Simulation summary

Ge₂Si (Imm2), under 4 GPa pressure / DFT-LDA (remark: without LO-TO splitting) / top zone-centre optical mode 431 1/cm
CuAu-ordered In₀.₅Ga₀.₅Sb, (001) in-plane biaxial strain of -1% / DFT (PBEsol) (remark: without LO-TO splitting) / top zone-centre optical mode 205 1/cm
L10 ZnPt, (001) in-plane biaxial strain of -2% / PET-OMat-S (machine-learned potential) (remark: without LO-TO splitting) / top zone-centre optical mode 195 1/cm
zinc indium telluride (ZnIn₂Te₄) (I-4), under 1.5 GPa pressure / PET-OMat-S (machine-learned potential) (remark: without LO-TO splitting) / top zone-centre optical mode 178 1/cm; vs measured: ZnIn2Te4 (I-4) at ambient pressure: highest zone-centre phonon = 171 cm⁻¹ (far-infrared reflectivity)